Calculated properties

compound	symmetry	measured	functional	calculated band gap [eV]
trigonal YCuAsI	P-3m1	-	DFT-HSE06	1.46
trigonal KNaLiP	P-3m1	-	DFT-HSE06	1.23
BaCuAu	P63/mmc	-	DFT-r2SCAN	0.00
tetragonal NaLiS	P4/nmm	-	r²SCAN+rVV10	3.89
monoclinic RbNa2B3O6	C2/c	-	DFT-HSE06	5.66
orthorhombic Mg3InSb3	C222_1	-	DD-RSH-CAM with spin-orbit coupling	0.81
orthorhombic Yb2CdSb2	Cmc2_1	-	DFT-HSE06	0.00
HfO2	C2/m	HfO2 (P21/c): band gap 5.9 eV	DFT-HSE06	6.59
K4PN3	R3	-	DFT-HSE06	1.99
tetragonal RhCd2	I4/mmm	-	DFT-r2SCAN	0.00
PbCdF6	R-3	-	DFT-HSE06	4.30
monoclinic YInSb2O8	P2/c	-	DFT-HSE06	3.63